Calculated properties

- Hg2SSe in R-3m: LDA average DOS within approximately ±0.2 eV of the Fermi level 0.532 states/eV per atom, mean magnitude of the group velocity on the Fermi surface 5.408 10⁵ m/s
- Fe3Co3Ni4 in P4mm, uniaxial ε_[001] = +2%, ε⊥ = 0: PBE average DOS within approximately ±0.2 eV of the Fermi level 0.830 states/eV per atom, spin polarization near the Fermi level -59.37 %, max. atomic spin moment ms 2.674 Bohr magnetons, strain energy per atom 3.740 meV/atom, axial stress under uniaxial loading (tensile positive) 5.518 GPa
- MoW in Cmm2, in the TaW lattice: PBE average DOS within approximately ±0.2 eV of the Fermi level 0.567 states/eV per atom
- NiPS3 in C2/m, uniaxial ε_[100] = +3%, ε⊥ = 0: vdW-DF-cx (remark: not the ground state) average DOS within approximately ±0.2 eV of the Fermi level 0.607 states/eV per atom, spin polarization near the Fermi level 6.18 %, max. atomic spin moment ms 0.892 Bohr magnetons [expt.: unstrained NiPS3 (monoclinic layered honeycomb, C2/m): ordered moment = 1.05 μB (for Ni, quoted from earlier experiment)]
- Ni2Ga in P63/mmc: PBEsol (remark: doubtful) average DOS within approximately ±0.2 eV of the Fermi level 0.481 states/eV per atom
- NiGe in Pm-3m: WC average DOS within approximately ±0.2 eV of the Fermi level 0.504 states/eV per atom, mean magnitude of the group velocity on the Fermi surface 6.515 10⁵ m/s
- PtSn2 in P-3m1: PBE+D3(BJ) average DOS within approximately ±0.2 eV of the Fermi level 0.453 states/eV per atom, mean magnitude of the group velocity on the Fermi surface 9.523 10⁵ m/s, Voigt–Reuss–Hill shear modulus 21.59 GPa, isotropic Young's modulus in the Voigt–Reuss–Hill (VRH) scheme 58.65 GPa, C11 86.22 GPa, C12 44.82 GPa
- η-Cu2In in P63/mmc: PBE average DOS within approximately ±0.2 eV of the Fermi level 0.198 states/eV per atom
- NiAgCu in I4mm, under an applied pressure of 3 GPa: PBEsol average DOS within approximately ±0.2 eV of the Fermi level 0.622 states/eV per atom, mean magnitude of the group velocity on the Fermi surface 4.500 10⁵ m/s
- Hf2N in P42/mnm, +2.4% biaxial strain in the (110) plane: PBE average DOS within approximately ±0.2 eV of the Fermi level 0.431 states/eV per atom
- CsCl-type ZnPd: PBE average DOS within approximately ±0.2 eV of the Fermi level 0.434 states/eV per atom, mean magnitude of the group velocity on the Fermi surface 6.557 10⁵ m/s
- tetragonal BaFe2As2: LDA (remark: doubtful) average DOS within approximately ±0.2 eV of the Fermi level 0.661 states/eV per atom
- Pt3TeSe5 in P31m, [11-20] axis strained uniaxially by -3%: rev-vdW-DF2 average DOS within approximately ±0.2 eV of the Fermi level 0.294 states/eV per atom, strain energy per atom 7.003 meV/atom, axial stress under uniaxial loading (tensile positive) -3.346 GPa
- Hf2Si3C4Ge in R3m, (0001) plane strained biaxially by +3%, remaining dimensions unchanged: rev-vdW-DF2 average DOS within approximately ±0.2 eV of the Fermi level 0.173 states/eV per atom, strain energy per atom 26.36 meV/atom, average in-plane stress (tensile positive) 9.666 GPa
- Pb2SrIrO6 in Fm-3m: LDA average DOS within approximately ±0.2 eV of the Fermi level 0.542 states/eV per atom
- ε-TaN in P-62m, -0.75% (10-10) biaxial strain: LDA average DOS within approximately ±0.2 eV of the Fermi level 0.099 states/eV per atom